Calculated properties

Formula, Symmetry, System, Method, Remark, Result, observed
AgZnVO₄, "I-4, No. 82", under biaxial strain of -0.8% in the (100) plane, r2SCAN, without LO-TO splitting, highest phonon wavenumber at q = 0 (without LO–TO splitting) 852 cm-1, -
Ta₄Mo₃, "I4/mmm, No. 139", -, LDA, -, density of electronic states g(E) within roughly 0.2 eV on either side of the Fermi level 0.751 states/eV per atom, -
Hf₂ZrTaTi₈, "C2/m, No. 12", -, r²SCAN+SOC, -, density of electronic states g(E) within roughly 0.4 eV on either side of the Fermi level 1.060 states/eV per atom, -
MnFe₂Ni, "R-3m, No. 166", -, MACE-MPA-0 (machine-learned potential), without LO-TO splitting, highest phonon wavenumber at q = 0 (without LO–TO splitting) 237 cm-1, -
CaRh2GaSi, I4mm, -, AM05, -, formation energy per atom -0.85 eV atom⁻¹, -
MgCdHgSe₃, "P-4m2, No. 115", -, r2SCAN, -, formation energy per atom -0.82 eV atom⁻¹, -
Hf₂N₂Se, "P6₃/mmc, No. 194", -, r2SCAN, -, static dielectric constant ε_0 21.1, -
CsRbCaClI₃, "Imm2, No. 44", -, PBEsol, -, electron effective mass 0.33 mₑ, -
RbKNaP, "P6₃mc, No. 186", -, r²SCAN0, -, calculated bandgap energy 1.73 eV, -
ordered Ga₀.₅Al₀.₅BAs₂, "Pm, No. 6", -, PET-OMat-S (machine-learned potential), -, Hill-averaged shear modulus G_H 55.45 GPa; Hill Young's modulus E_H 136.1 GPa; ω_max(Γ) of the simulation cell 625.3 cm-1; ν_H 0.227; estimated Vickers hardness (empirical correlation) 8.373 GPa; longitudinal sound speed in the polycrystalline material 5.820 km s⁻¹, -
NaRuO3, R-3c, -, LDA, -, magnetic moment per atom 0.00 μ_B/atom, -
Pd₂GaSi, "P4/mmm, No. 123", -, PET-OMat-S (machine-learned potential), -, compression modulus 126 GPa, -
SrCaNi₂Zn, "Imm2, No. 44", cell parameters taken from SrCaPd₂Zn, PBEsol, -, lowest zone-centre optic mode frequency (negative when imaginary) 88.98 cm-1, -
VInPF₆, "P3, No. 143", -, PBEsol+SOC, -, magnetic moment per atom 0.33 μ_B/atom, -
CaCdO2, P3121, on the lattice of SrCdO2, PBEsol0+SOC, -, calculated min. direct gap 3.399 eV, "unstrained Cd0.5Ca0.5O (alloy, Fm-3m): optical gap 2.83 eV"
TiRh4Zn2Al, P4/mmm, -, r²SCAN+D3(BJ), -, volume per atom 13.3 Å3/atom, -